Computed values

Crystal, Space group, Case, Method, Remark, Result, experimental value
Rh10SnGe5, #6, "biaxial ε∥ = -3%, (001) plane", HSE06, -, calculated VBM–CBM gap 0.00 eV, -
RhPd3Cu4, #139, -, PBEsol, -, density of states within about 0.2 eV of the Fermi energy 1.528 states/eV per atom; G_VRH 36.21 GPa; E_Hill 102.2 GPa; C11 300.8 GPa; C12 85.55 GPa; C13 192.2 GPa, -
Lu2O3, #63, "(010) plane strained biaxially by -3%, remaining dimensions unchanged", r²SCAN, -, calculated VBM–CBM gap 2.74 eV, unstrained Lu2O3 (Ia-3): band gap 5.5 eV
Cu5Ni7, #156, -, PET-OMat-S (machine-learned potential), -, formation energy 0.02 eV per atom, -
Co3PdPtNi3, #69, -, MVS, -, total magnetic moment per atom 1.16 μ_B/atom, -
Ru4CuNi, P3m1, -, PET-OMat-S (machine-learned potential), -, formation energy 0.15 eV per atom, -
zinc-blende GaN, #216, +1.6% [110] uniaxial strain, mTASK, -, hole conductivity effective mass (directional harmonic mean) 0.389 m₀, "unstrained GaN (hexagonal, P63mc): hole mass 0.8 m_e (300 K)"
RuCo5Cu2, #187, -, GAM, doubtful: it includes the strain energy of another functional's geometry, formation energy 0.17 eV per atom, -
Ca3NiMnO6, #167, "biaxial ε∥ = -3.6%, (11-20) plane", HSE06, not the ground state, calculated VBM–CBM gap 4.02 eV, -
SrTa2O6, P-31m, +2.4% biaxial strain in the (10-10) plane, GLLB-SC, doubtful, hole conductivity effective mass (directional harmonic mean) 1.759 m₀, -
Sc2Pb3Ge, #6, -, rev-vdW-DF2, doubtful: it includes the strain energy of another functional's geometry, formation energy -0.28 eV per atom, -
NaLuTe2, #187, -, PET-OMAD-S (machine-learned potential), -, bulk modulus B0 28 GPa, -
BaNa4Y4, #139, -, SevenNet-0 (machine-learned potential), -, formation energy 0.31 eV per atom, -
MgBeSi2P4, I-4, -, HSE06, -, average electron effective mass 0.36 m₀, -
Au2AlInO4, #166, lattice parameters set to Au2AlGaO4 values, rev-vdW-DF2, -, density of states within about 0.2 eV of the Fermi energy 0.074 states/eV per atom, -
TaPd9Ga2, #139, "67% unlike-species pairs, I4/mmm ordering", HSE06, doubtful: it includes the strain energy of another functional's geometry, ΔE vs. P4/mmm order 21.32 meV atom⁻¹, -
BaCa2GaO4F, I4/mcm, -, SevenNet-l3i5+D3(BJ) (machine-learned potential), -, G_VRH 59.30 GPa; E_Hill 148.3 GPa; C11 169.7 GPa; C12 58.65 GPa; C13 54.99 GPa; C33 220.1 GPa, -
Hf2O, #164, -, r²SCAN, -, formation energy -1.92 eV per atom, -
InGa4AlN6, P3, -0.5% uniaxial strain along [0001], HSE06, -, calculated lowest direct bandgap 3.047 eV; median optical excitation energy 8.938 eV, -
Co3Ni7, #38, -1% [100] uniaxial strain, PBEsol, -, total magnetic moment per atom 0.94 μ_B/atom, -
In3GaAs3P, P4/mmm, +1.2% biaxial strain in the (001) plane, MACE-MPA-0 (machine-learned potential), -, strain energy 2.703 meV atom⁻¹; ⟨σ∥⟩ (tension positive) 1.600 GPa, -
Ag4SeF2, #10, -, SevenNet-l3i5 (machine-learned potential), -, formation energy -0.59 eV per atom, -
Ba2LaRuO6, R-3, -, r²SCAN, -, max. atomic spin moment ms 2.099 μB, "Ba2LaRuO6 (P-1): ordered moment 1.96 μB (powder, for Ru, neutron diffraction)"
Pt5NiZn4, #123, -, SCAN, -, average volume per atom 13.6 Å^3/atom, -